DFT results

ZrGe2SiO8 (C2), C2 order with 50% unlike pairs; PW91 (remark: doubtful: it includes the strain energy of another functional's geometry); ΔH$_f$: -2.32 eV per atom
WMoO6, sheet; r2SCAN (remark: doubtful); ionization energy: 8.17 eV
trigermanium tetranitride (P31c); LDA; lattice constant a: 8.201 Å; c lattice constant: 5.930 Å; density: 5.267 g/cc; mean nearest-neighbour distance: 1.830 Å; minimum distance from Ge to its nearest neighbors: 1.823 Å; d$_{max}$ from Ge to its first coordination shell: 1.846 Å; vs measured: a = 8.202, c = 5.941 Å (powder), density 5.25 g/cm³ (α)
lanthanum copper oxyselenide (P4/nmm), [100] axis strained uniaxially by -2%; MACE-MPA-0+D3(BJ) (machine-learned potential); V/N: 17.5 Å³ per atom; vs measured: unstrained LaCuOSe (P4/nmm): volume 18.19 Å³/atom (diffraction)